Calculated properties

* PtPdLi4 (P6/mmm, hexagonal): PBEsol formation enthalpy -0.41 eV per atom
* InBiRbF6 (F-43m, cubic): r2SCAN average volume per atom 20.6 Å³ per atom
* HfLi2Cs2O4(112) (Cmce, orthorhombic): r2SCAN E_surf 0.43 J/m²
* V2ZnO4 (Fd-3m, cubic), temperature: 300: Boltzmann equation in PET-OMat, on a structure that the potential relaxed and DFT didn't relative coherence contribution to the lattice thermal conductivity at 300 K (BTE, machine-learned potential) 4.26 %, proportion of heat-carrying phonon scattering due to 4-phonon interactions at 300 K (Peierls-Boltzmann equation, machine-learning force field) 5.0 %, phonon mean free path at 50% cumulative lattice thermal conductivity at 300 K (BTE, machine-learning potential) 67.6 nm, lattice thermal conductivity along the a axis at 300 K from the Boltzmann transport equation with a machine learning interatomic potential 17.29 W/m·K, bb component of the lattice thermal conductivity tensor at 300 K (BTE with MLIP force constants) 17.29 W/m·K, κ_L along c at 300 K (MLIP-BTE) 17.29 W/m·K
* rhodium vanadate (I41md, tetragonal): r2SCAN density ρ 5.96 g/cm^3, energy relative to competing phases 22 meV per atom, atomisation energy per atom 5.40 eV per atom
* WSeS (P-3m1): HSE06 calculated direct band gap 1.23 eV [experimental value: WSeS (alloy, P63/mmc): optical gap = 1.77 eV (1 layer, micro-photoluminescence peak)]
* Ba5P4 (Cmce): r²SCAN+rVV10 average volume per atom 32.3 Å³ per atom [experimental value: Ba5P4 (Pnma): volume = 32.10 Å³/atom (diffraction)]
* Ga3Rh (Cmcm, orthorhombic): r2SCAN elastic shear modulus 41 GPa, Young's modulus of elasticity 110 GPa
* NiSmBN(001) (P4/nmm, tetragonal), no spin: r2SCAN E_vac − E_F 2.22 eV
* BeGeN2 (P-42c, tetragonal): r2SCAN formation enthalpy -0.76 eV per atom
* Hf4Cr3Ag2Si3O24 (C2, monoclinic): r2SCAN (remark: without LO-TO splitting) top zone-centre optical mode 1081 1/cm
* Mn2PtO6 (Pbcn): r²SCAN+U elastic shear modulus 127 GPa, Young's modulus of elasticity 322 GPa
* CrPdF6 (P-1, triclinic): r²SCAN+U formation enthalpy -2.23 eV per atom
* Ti4N3 (Cmmm): isotropic Eliashberg theory in PBEsol isotropic Eliashberg T_c 0.7 K
* Ge7Si (P63mc, hexagonal): r²SCANh calculated bandgap energy 0.65 eV
* dizirconium carbide (P42/mnm, tetragonal): PBEsol bulk modulus 166 GPa
* SbAs9Cl26 (P1, triclinic): the Bethe-Salpeter equation (on r²SCAN's bands) S_1 exciton binding energy (BSE) 1.345 eV, energy spacing from the lowest singlet exciton (S_1) to the first nondark one 419 meV, ΔE_ST 1365.5 meV
* Pd2K4TeSe2S(010) (Pmm2, orthorhombic): r²SCAN+rVV10 E_surf 0.75 J/m²
* Ag3Li (P63/mmc, hexagonal): r2SCAN bulk modulus 75 GPa
* MgAl2Si2 (P-3m1): r²SCAN+rVV10 density ρ 2.35 g/cm^3, energy relative to competing phases 39 meV per atom, atomisation energy per atom 3.81 eV per atom, density of states at the Fermi energy 0.13 per eV per atom
* TlPbTa3O10TeF2 (P212121, orthorhombic): r2SCAN density ρ 7.48 g/cm^3, energy relative to competing phases 42 meV per atom, atomisation energy per atom 5.86 eV per atom
* W2YO6 (Pmc21, orthorhombic): r2SCAN 633 nm reflectivity contrast between light polarizations 16 points, mean interband contribution to Im ε between 800 and 2500 nm 21.5, mean absorption cross section per unit volume of a small sphere in water at wavelengths from 700 to 1350 nm 4.9 μm² per μm³, mean absorption cross section per unit volume of a small sphere in water at wavelengths from 400 to 700 nm 50.7 μm² per μm³
* AlLiGeO4 (Imma, orthorhombic), temperature: 300: r2SCAN κ_L along the highest-κ direction at 300 K (r2SCAN, BTE) 29.02 W/m·K, average lattice thermal conductivity κ_L at 300 K without isotope scattering (Boltzmann transport equation, r2SCAN) 26.78 W/m·K, proportion of heat-carrying phonon scattering due to four-phonon interactions in an r2SCAN BTE calculation at 300 K 1.8 %, Λ at κ_cum/κ_L = 0.5 (r2SCAN phonon BTE, 300 K) 94.0 nm, lattice thermal conductivity along the a axis at 300 K from the Boltzmann transport equation with r2SCAN 23.19 W/m·K, b-axis lattice thermal conductivity at 300 K from the Boltzmann transport equation with r2SCAN 29.02 W/m·K
* CsTeO2F (Cm): r²SCAN+rVV10 formation enthalpy -1.81 eV per atom